GGA-PBE run on ordered ZnSn0.5Si0.25Ge0.25N2 in P1, #1, (001)-plane biaxial strain: -1% finished: mean atomic volume = 12.3 Å³ per atom
GGA-PBE run on HfO2 in P42/nmc finished: mean atomic volume = 11.2 Å³ per atom [observed: HfO2 (P21/c): volume 11.53 Å³/atom (diffraction)]